Calculated properties

crystal & symmetry & case & functional & remark & result & lab value \\
\hline
TiNbCo2 & Pmm2 & - & GGA-PBE & - & density of states N(E) averaged over approximately E$_F$ ± 0.2 eV 0.974 states/eV per atom; Fermi velocity averaged over the Fermi surface 2.533 10⁵ m/s & - \\
tetragonal YPbPSe & P4/mmm, no. 123 & constrained to the YPbPS lattice & GGA-PBE & doubtful & density of states N(E) averaged over approximately E$_F$ ± 0.2 eV 0.051 states/eV per atom & - \\
trigonal RuCoNiAl$_6$ & P3m1, no. 156 & - & GGA-PBE & - & density of states N(E) averaged over approximately E$_F$ ± 0.2 eV 0.516 states/eV per atom & - \\
hexagonal SnWTe$_4$ & P-6m2, no. 187 & - & GGA-PBE & doubtful: the k-mesh, or the interpolation on it, may be too coarse & density of states N(E) averaged over approximately E$_F$ ± 0.2 eV 0.361 states/eV per atom & - \\
CsCl-type cobalt aluminide & - & at 20 gigapascals & r²SCAN & - & density of states N(E) averaged over approximately E$_F$ ± 0.2 eV 0.303 states/eV per atom; Fermi velocity averaged over the Fermi surface 3.659 10⁵ m/s & - \\
monoclinic TaWMo$_2$ & P2/m, no. 10 & -2% equibiaxial strain in (001) & PBEsol+SOC & - & density of states N(E) averaged over approximately E$_F$ ± 0.2 eV 0.433 states/eV per atom; Fermi velocity averaged over the Fermi surface 7.202 10⁵ m/s & - \\
RuCoSi4 & R-3m & at 4 GPa & GGA-PBEsol & - & density of states N(E) averaged over approximately E$_F$ ± 0.2 eV 0.351 states/eV per atom & - \\
monoclinic In$_3$AuSn & Cm, no. 8 & - & GGA-PBE & - & density of states N(E) averaged over approximately E$_F$ ± 0.2 eV 0.402 states/eV per atom & - \\
CdIn2GeO6 & P-6m2 & on the lattice of CuIn2GeO6 & LDA & - & density of states N(E) averaged over approximately E$_F$ ± 0.2 eV 0.068 states/eV per atom & - \\
Cu3Au-type TiPt$_3$ & - & - & GGA-PBE & doubtful & density of states N(E) averaged over approximately E$_F$ ± 0.2 eV 0.359 states/eV per atom & - \\
monoclinic MoReS$_4$ & Cm, no. 8 & - & LDA (VWN) & - & density of states N(E) averaged over approximately E$_F$ ± 0.2 eV 0.438 states/eV per atom & - \\
rhombohedral TaNbCN & R3m, no. 160 & - & GGA-PBEsol & - & density of states N(E) averaged over approximately E$_F$ ± 0.2 eV 0.297 states/eV per atom; Fermi velocity averaged over the Fermi surface 7.866 10⁵ m/s & - \\
rhombohedral CuSbTe$_2$ (copper antimony ditelluride) & R3m, no. 160 & - & WC & - & density of states N(E) averaged over approximately E$_F$ ± 0.2 eV 0.380 states/eV per atom; Fermi velocity averaged over the Fermi surface 3.687 10⁵ m/s & - \\
orthorhombic RuB$_4$ (ruthenium tetraboride) & Pnnm, no. 58 & - & revPBE & - & density of states N(E) averaged over approximately E$_F$ ± 0.2 eV 0.238 states/eV per atom & - \\
tetragonal SrCo$_2$P$_2$ & I4/mmm, no. 139 & - & vdW-DF-C09 & - & density of states N(E) averaged over approximately E$_F$ ± 0.2 eV 0.742 states/eV per atom; spin polarisation of the electronic states near the Fermi level 24.51 %; maximum atom-resolved spin moment 0.317 μB & - \\
awaruite (Ni$_3$Fe) & - & - & GGA-PBEsol & - & density of states N(E) averaged over approximately E$_F$ ± 0.2 eV 0.718 states/eV per atom; Fermi velocity averaged over the Fermi surface 3.077 10⁵ m/s; spin polarisation of the electronic states near the Fermi level -57.15 %; maximum atom-resolved spin moment 2.867 μB & ordered moment 3.1 μB (single crystal, for Fe, 300 K, atomically ordered, neutron scattering) \\
trigonal TaWS$_2$Se$_2$ & P3m1, no. 156 & -4.5% equibiaxial strain in (0001) & GGA-PBE & - & density of states N(E) averaged over approximately E$_F$ ± 0.2 eV 0.522 states/eV per atom & - \\
ε-dititanium nitride & P4$_2$/mnm, no. 136 & - & LDA & - & density of states N(E) averaged over approximately E$_F$ ± 0.2 eV 0.476 states/eV per atom & - \\
monoclinic Bi$_2$FeAlO$_6$ & C2/m, no. 12 & at 8 gigapascals & GGA-PBE & - & density of states N(E) averaged over approximately E$_F$ ± 0.2 eV 0.276 states/eV per atom; spin polarisation of the electronic states near the Fermi level -65.31 % & - \\
VOBr (vanadium(III) oxybromide) & - & nanosheet, ε$_{xx}$ = +4%, other strain components zero, x ∥ shortest lattice vector & GGA-PBEsol & - & density of states N(E) averaged over approximately E$_F$ ± 0.2 eV 0.769 states/eV per atom; spin polarisation of the electronic states near the Fermi level 100 %; maximum atom-resolved spin moment 1.845 μB & - \\
rhombohedral Zr$_5$Al$_2$C$_3$ & R-3m, no. 166 & -0.5% equibiaxial strain in (0001) & GGA-PBEsol & - & density of states N(E) averaged over approximately E$_F$ ± 0.2 eV 0.291 states/eV per atom; E(ε) − E(0) 0.840 meV/atom; average in-plane stress (σ$_{xx}$ + σ$_{yy}$)/2 (tensile > 0) -1.686 GPa & - \\
Ni2Cu3 & C2/m & - & GGA-PBE & doubtful & density of states N(E) averaged over approximately E$_F$ ± 0.2 eV 0.716 states/eV per atom & - \\
α-cobalt & P6$_3$/mmc, no. 194 & - & r²SCAN & - & density of states N(E) averaged over approximately E$_F$ ± 0.2 eV 0.727 states/eV per atom; spin polarisation of the electronic states near the Fermi level -68.58 %; maximum atom-resolved spin moment 1.896 μB & ordered moment 1.71 μB (powder, for Co) \\
cubic YZrFe$_4$ & F-43m, no. 216 & - & GGA-PBEsol & - & density of states N(E) averaged over approximately E$_F$ ± 0.2 eV 0.746 states/eV per atom; spin polarisation of the electronic states near the Fermi level 15.67 %; maximum atom-resolved spin moment 1.792 μB & - \\